| formula | symmetry | system | functional | remark | result | experimental value |
|---|---|---|---|---|---|---|
| HfSn2N4 | Pm | - | r2SCAN | doubtful | directionally averaged hole effective mass (harmonic mean) 1.439 m_e | - |
| trigonal W3MoS4Te4 | P3m1, No. 156 | - | rev-vdW-DF2 | - | unit cell dimension a 3.344 Å; unit cell dimension c 26.49 Å; ρ 8.327 g/cc; mean nearest-neighbour distance 2.557 Å; min. Mo–1NN distance 2.433 Å; longest Mo–X distance (X = first-shell neighbor) 2.719 Å | - |
| trigonal In2AlSb2As | P3m1, No. 156 | - | revTPSS | doubtful: it includes the strain energy of another functional's geometry | formation energy -0.1 eV atom⁻¹ | - |
| rhombohedral Zn3Ga2O6 | R3m, No. 160 | biaxially strained by +2% in the (0001) plane, cell otherwise fixed | PBE | - | mean nearest-neighbour distance 2.009 Å; min. Ga–1NN distance 1.907 Å; longest Ga–X distance (X = first-shell neighbor) 2.136 Å | - |
| rhombohedral ZrTaCSi | R3m, No. 160 | - | PBE | - | N(E) within ~0.2 eV of EF 0.639 states/eV per atom; mean Fermi speed 4.073 10⁵ m/s | - |
| cubic BaCaTi2O6 | Fm-3m, No. 225 | - | PBEsol | doubtful | directionally averaged hole effective mass (harmonic mean) 1.133 m_e | - |
| monoclinic Ga2AlP3 | Cm, No. 8 | - | PBE | - | ρ 3.439 g/cc; mean nearest-neighbour distance 2.381 Å; unit cell dimension a 14.45 Å; cell parameter along the b axis 3.884 Å; unit cell dimension c 9.277 Å; β (conventional cell) 105.8 ° | - |
| rhombohedral NaMo6Se8 | R-3, No. 148 | +1% (10-10) biaxial strain | PBEsol | - | mean atomic volume 20 Å³ per atom | unstrained NaMo6Se8 (R-3): volume 20.66 Å³/atom (300 K, diffraction) |
| tetragonal Li2MgI4 | P-42m, No. 111 | - | PBEsol | - | mean atomic volume 35 Å³ per atom | - |
| antifluorite Mg2Pb | - | uniaxial strain ε = -3% along [001] | PBEsol | - | wavenumber of the lowest-lying optical phonon at the Brillouin zone centre (negative if imaginary) 174.1 cm^-1 | - |
| monoclinic Pb3Zr2SnO9 | Pm, No. 6 | - | PBEsol | - | CBM effective mass 0.47 m_e | - |
| monoclinic CoNiGeSi | P21, No. 4 | +2% (001) biaxial strain | r2SCAN | - | calculated energy gap 0.0 eV | - |
| monoclinic SnSiO4 | P21/c, No. 14 | uniaxial strain ε = +2% along [100] | PBEsol | - | mean atomic volume 10 Å³ per atom | - |
| Ga2PBi | R3m | - | LDA | - | calculated energy gap 0.0 eV | - |
| tetragonal MnFePd6 | P4/mmm, No. 123 | - | PBEsol | - | formation energy -0.1 eV atom⁻¹ | - |
| PbAl2HfO6 | I-42m | - | HSE06@PBE | - | calculated energy gap 3.7 eV | - |
| rhombohedral LaGaO3 | - | +1.5% (0001) biaxial strain | HSE06 | - | calculated minimum vertical band gap 5.282 eV | unstrained LaGaO3 (orthorhombic perovskite, Pnma): band gap 4.4 eV |
| ZrTiN2 | R-3m | - | PBE | - | N(E) within ~0.2 eV of EF 0.406 states/eV per atom; mean Fermi speed 6.610 10⁵ m/s; energy difference ΔE with respect to the P2/m phase -6.36 meV per atom | - |
| WSSe | R3m | - | LDA | - | calculated energy gap 0.8 eV | WSSe (R3m): optical gap 1.77 eV (film, 1 layer, 295 K, micro-photoluminescence peak) |
| tetragonal NaO4I | I41/a, No. 88 | uniaxial strain ε = -2.4% along [110] | CHGNet 0.3.0 (machine-learned potential) | - | mean atomic volume 14 Å³ per atom | unstrained NaO4I (I41/a): volume 14.18 Å³/atom (diffraction) |
| monoclinic VW4Ge3Si7 | Cm, No. 8 | - | PBEsol | - | formation energy -0.3 eV atom⁻¹ | - |
| monoclinic In3PAsSb | Cm, No. 8 | - | r2SCAN | - | mean atomic volume 30 Å³ per atom | - |
| B2 AuMg | Pm-3m, No. 221 | uniaxial strain ε = +2.4% along [001] | PET-OMat-S (machine-learned potential) | - | strain energy 1.532 meV per atom; σ (uniaxial, tension positive) 1.118 GPa | - |
| Cd2HgS3 | Imm2 | -2.25% biaxial strain in the (001) plane, other dimensions held | PBEsol | - | strain energy 10.67 meV per atom; mean biaxial stress (tension positive) -3.203 GPa | - |
| orthorhombic ZrTaSi2 | Pmmm, No. 47 | under an applied pressure of 8 GPa | PBE | - | mean atomic volume 16 Å³ per atom | - |
| cubic Ni2CuSn | F-43m, No. 216 | - | WC | - | formation energy 0.0 eV atom⁻¹ | - |
| trigonal SnSi2Ge3 | P3m1, No. 156 | - | PBE | without LO-TO splitting | highest Γ-point phonon frequency 381 cm^-1 | - |
| cubic Pb2ZrRuO6 | Fm-3m, No. 225 | - | PBEsol | - | formation energy -1.8 eV atom⁻¹ | - |
| Co3PtSi4 | R3 | - | PBEsol | - | N(E) within ~0.2 eV of EF 0.427 states/eV per atom | - |
| orthorhombic BaAl2HfO6 | Imm2, No. 44 | - | revPBE | - | calculated energy gap 3.9 eV | - |
| rhombohedral MgCdSSe | R3m, No. 160 | - | PBEsol | - | unit cell dimension a 4.163 Å; unit cell dimension c 20.27 Å; ρ 4.055 g/cc; mean nearest-neighbour distance 2.494 Å | - |
| tetragonal Mg2PdZn | P4/mmm, No. 123 | -3% [110] uniaxial strain, lateral dimensions fixed | PBEsol | doubtful | mean Fermi speed 9.380 10⁵ m/s; strain energy 8.241 meV per atom | - |